Calculations on V5C3P2 (R-3m) (fixed Ti5C3P2 cell) with r²SCAN yield a density of states within about 0.2 eV of the Fermi energy of 0.693 states/eV per atom. With HSE03, we obtain for CoGe2 (C2/m) a density of states within about 0.2 eV of the Fermi energy of 0.344 states/eV per atom. Calculations on C10H8BCl2N2 (P-1) (at 4 gigapascals) with r2SCAN0 yield a calculated lowest direct band-gap energy E_dir of 1.171 eV. Calculations on CrRu2Ir6 (C2/m) ((001) plane strained biaxially by +0.8%) with GGA-PBEsol yield a calculated band-gap energy of 0.00 eV. With PET-MAD-S 1.6 (machine-learned potential), we obtain for Zr5Zn4Al (P4/mmm) a frequency of the lowest Γ-point optical mode (negative values denote imaginary frequencies) of 55.76 cm⁻¹. With r²SCAN, we obtain for In4SnTe4 (Pa-3) an atomic volume of 35.1 Å³ per atom. Calculations on Fe3Co2Ni7 (C2) ((001) plane strained biaxially by +1%) with GGA-PBEsol yield a longest Ni–neighbour distance in the first coordination sphere of 2.504 Å and an εzz (z normal to the (001) plane) of -0.532 %. With r2SCAN+D3(BJ), we obtain for Mg2Ga2S5 (P-3m1) (+2% biaxial strain in the (0001) plane) a calculated band-gap energy of 1.65 eV. Calculations on Mo (I4/mmm) with GGA-PBEsol (remark: doubtful: the cell is unstable against strain in DFT) yield an elastic constant C11 of 402.6 GPa, an elastic constant C12 of 223.4 GPa, an elastic constant C13 of 188.3 GPa, an elastic constant C33 of 352.9 GPa and an elastic constant C44 of 38.50 GPa. Calculations on V2ReS6 (Cm) ([010] axis strained by +1.5%, remaining dimensions unchanged) with HSEsol+SOC yield a calculated band-gap energy of 0.00 eV. Calculations on KPH (P1) with GGA-PBEsol yield a longest K–neighbour distance in the first coordination sphere of 2.703 Å. Calculations on Co2NiCu (P2_1/m) (ε_[100] = -3%, uniaxial) with PET-OMat-S (machine-learned potential) yield an atomic volume of 10.9 Å³ per atom. Calculations on PNbO4 (C2/c) with GGA-PBEsol yield a frequency of the lowest Γ-point optical mode (negative values denote imaginary frequencies) of -42.93 cm⁻¹, an average ε∞ of 5.519, a threshold energy for strong absorption (10 per micrometer) of 2.341 eV, a reflectance at 589 nm of 24.23 %, a RI at 589 nm of 2.925 and an optical extinction coefficient at a wavelength of 589 nm of 0.188. With GGA-PBEsol, we obtain for GeSiCSn (I2_12_12_1) ([010] axis strained by +2%, remaining dimensions unchanged) an energy difference ΔE with respect to the unstrained lattice of 3.818 meV/atom and a stress along the uniaxial loading direction (positive for tension) of 3.504 GPa. With LDA, we obtain for PbHgSe2 (I-42d) (remark: without LO-TO splitting) a highest Γ-point phonon frequency of 176 cm⁻¹. Calculations on Ta3CuAu2Zn6 (Cmmm) with rMS-RPBEl yield an atomic volume of 15.2 Å³ per atom. Calculations on Ba3Ce4O9 (R3) with GGA-PBEsol yield an atomic volume of 18.1 Å³ per atom. With r²SCAN, we obtain for CdO (P63mc) (at 16 GPa) an atomic volume of 13.6 Å³ per atom. In the lab, CdO (Fm-3m) at ambient pressure shows a volume of 12.95 Å³/atom (diffraction). With PET-OMat-S (machine-learned potential), we obtain for Zr5Ru4In (P4/mmm) a ΔEf of -0.55 eV/atom. With GGA-PBEsol, we obtain for Ag4Cu3 (I4/mmm) a ΔEf of 0.07 eV/atom. With HSE, we obtain for CsNa3S2 (P-4m2) a ΔEf of -0.99 eV/atom. Calculations on YSc4AlN6 (P3m1) with GGA-PBEsol yield a frequency of the lowest Γ-point optical mode (negative values denote imaginary frequencies) of 94.42 cm⁻¹. With HSE, we obtain for MnNi7 (Fm-3m) (at 8 gigapascals) a density of states within about 0.2 eV of the Fermi energy of 0.349 states/eV per atom, a spin polarisation in the vicinity of the Fermi level of -31.17 % and a maximum site-projected spin moment of 3.857 Bohr magnetons. With optB88-vdW, we obtain for Ti2CoPd (P4/mmm) a density of states within about 0.2 eV of the Fermi energy of 1.304 states/eV per atom and an average Fermi velocity of 2.105 10⁵ m/s. Calculations on LaCu2AsP (Fmm2) with LDA yield a calculated band-gap energy of 0.00 eV. With r2SCAN+SOC, we obtain for ZrIrSi (Pnma) a ΔEf of -1.20 eV/atom. Calculations on Ti2Pd4Ni2B (I4/mmm) with BEEF-vdW yield a magnetization M of 0.31 μB per atom. Calculations on C5H8N4O4 (Cc) (at 2 gigapascals) with r2SCAN+D3(BJ) yield a volume change of -7.675 %. With PBEsol+SOC, we obtain for UAu2 (P6/mmm) (remark: not the ground state) a density of states within about 0.2 eV of the Fermi energy of 1.809 states/eV per atom, a maximum site-projected spin moment of 1.910 Bohr magnetons and a maximum absolute local orbital moment of 1.319 Bohr magnetons. In the lab, it shows an ordered moment of 1 μB (for U, 2 K, magnetometry and neutron diffraction). With LDA, we obtain for In3PtAu2 (P4/mmm) a frequency of the lowest Γ-point optical mode (negative values denote imaginary frequencies) of 44.86 cm⁻¹. Calculations on SrCaTeO5 (Cm) with GGA-PBEsol yield a lattice constant a of 10.92 Å, a unit-cell parameter b of 4.096 Å, a unit-cell parameter c of 6.652 Å, a calculated density of 4.415 g/cm^3, a mean nearest-neighbour distance of 2.025 Å and a β (conventional cell) of 122.1 degrees. With GGA-PBEsol, we obtain for Mn3Pt4Ni (Cmmm) (ε_[100] = +3.6%, uniaxial) a magnetization M of 0.00 μB per atom.